{"compound": "potassium lead tin selenide K2PbSn2Se4", "space_group": "C2/m, monoclinic", "system": "(010) surface, 8.3 Å film", "method": "r²SCAN", "computed energy gap [eV]": 1.60}
{"compound": "Tl2PdBr2Cl4", "space_group": "I4/mmm, tetragonal", "method": "r²SCAN", "computed energy gap [eV]": 0.75}
{"compound": "zirconium titanium iron selenide Zr3Ti3FeSe2", "space_group": "P31m, trigonal", "method": "HSE", "computed energy gap [eV]": 0.00}
{"compound": "lanthanum nickel silicide LaNi4Si2", "space_group": "I4/mcm, tetragonal", "method": "HSEsol", "computed energy gap [eV]": 0.00}
{"compound": "zirconium molybdenum tungsten oxide ZrMoWO8", "space_group": "Cc, monoclinic", "method": "B3PW91", "computed energy gap [eV]": 4.83}
{"compound": "intermetallic Nb6Cr7", "space_group": "R-3m, rhombohedral", "system": "(10-11) surface, 4.2 Å film", "method": "HISS", "computed energy gap [eV]": 0.00}
{"compound": "intermetallic VWPd4", "space_group": "P4/mmm, tetragonal", "system": "(101) surface, 10.6 Å film", "method": "N12", "computed energy gap [eV]": 0.00}
{"compound": "yttrium chromium germanide YCr6Ge6", "space_group": "P6/mmm, hexagonal", "system": "(10-11) surface, 3.9 Å film", "method": "HSE", "computed energy gap [eV]": 0.00, "experimental value": "bulk YCr6Ge6 (P6/mmm): band gap 0 eV (a metal, no gap)"}
{"compound": "zirconium titanium carbide Zr2TiC2", "space_group": "C2/m, monoclinic", "system": "(010) surface, 9.3 Å film", "method": "PBEsol+DMFT", "computed energy gap [eV]": 0.00}
{"compound": "RbK2I3", "space_group": "Immm", "system": "(100) surface, 10.0 Å film", "method": "HSE", "computed energy gap [eV]": 4.39}
{"compound": "intermetallic FePd2Cu", "space_group": "P4/mmm, tetragonal", "method": "r²SCAN", "computed energy gap [eV]": 0.00}
{"compound": "intermetallic Sc2RuNi", "space_group": "Fm-3m, cubic", "system": "(110) surface, 8.9 Å film", "method": "HISS", "computed energy gap [eV]": 0.00}
{"compound": "intermetallic SrAuZn2Sn", "space_group": "I4mm, tetragonal", "system": "(100) surface, 6.7 Å film", "method": "HSE", "computed energy gap [eV]": 0.00}
{"compound": "Cr8Co", "space_group": "I4/mmm", "system": "(110) surface, 11.9 Å film", "method": "GGA-PBEsol", "remark": "doubtful", "computed energy gap [eV]": 0.00}
{"compound": "beryllium zinc telluride BeZnTe2", "space_group": "Pmc21, orthorhombic", "method": "GGA-PBEsol", "computed energy gap [eV]": 1.57}
{"compound": "intermetallic Mn5FeCo6", "space_group": "Cmmm, orthorhombic", "system": "(010) surface, 17.9 Å film", "method": "GGA-PBEsol", "computed energy gap [eV]": 0.00}